YbNiIn4 (Cmcm): calculated and measured properties

### Volume
| source | value | notes |
|---|---|---|
| expt. | 22.15 Å³/atom | diffraction |
| r2SCAN | 21.9 Å³/atom | calculated |